formula; symmetry; case; theory; remark; result; experiment
molybdenum dinitride; P6̄m2; (0001) biaxial strain, ε = -2%; PET-MAD-S 1.6 (machine-learned potential); -; volume 9.0 Å³/atom; -
Hf₂N₂VZr; Pm; -; r2SCAN; -; calculated band gap 0.00 eV; -
Mg5Y; Cmmm; +1.2% shear strain between [001] and [100]; AM05; -; density of states within about 0.2 eV of the Fermi level 0.605 states/eV per atom; -
Lu₃N₂; R3̄m; -; r2SCAN+SOC; doubtful: it includes the strain energy of another functional's geometry; formation energy -1.59 eV/atom; -
SrZnCl4; I41/a; -; optB88-vdW; -; volume 25.6 Å³/atom; -
Ga₂IrSc; Cmcm; -; r2SCAN-L; -; calculated band gap 0.00 eV; -
LaHgO6I; P312; -; r2SCAN; -; "lowest optical phonon at the zone centre (negative if imaginary) -29.64 cm⁻¹; mean electronic relative permittivity 4.014; long-wavelength refractive index (mean over directions) 2.004; birefringence (extraordinary less ordinary index) -0.139"; -
O₈SnSr₂Ti₂; C2/m; -; Hartree-Fock; doubtful: the cell is unstable against strain in DFT; bulk modulus 138 GPa; -
Ag₅SbZr; P4/mmm; -; r2SCAN+SOC; -; density of states within about 0.2 eV of the Fermi level 0.657 states/eV per atom; -
H₂SSc₂Se; P3̄m1; -; r2SCAN; -; lowest optical phonon at the zone centre (negative if imaginary) 149.7 cm⁻¹; -
BCa₃N₃; P4/mmm; -; r2SCAN0; -; calculated band gap 2.25 eV; -
CGeV₂; R3m; -; LDA; doubtful: it includes the strain energy of another functional's geometry; formation energy -0.54 eV/atom; -
FeNb₂Ta₂; I4/mmm; -; HISS; -; calculated band gap 0.00 eV; -
BaSn₂Te₃; P3̄m1; -; PBEsol; -; bulk modulus 41 GPa; -
wurtzite indium phosphide; P6₃mc; (112̄0) biaxial strain, ε = -0.8%; r2SCAN; -; calculated smallest direct gap 1.153 eV; InP (P63mc): band gap 1.42 eV (nanostructure, 300 K, photoluminescence)
AgMg₃Zn₂; Amm2; -; PET-OMat-S (machine-learned potential); without LO-TO splitting; highest zone-center phonon frequency 276 cm-1; -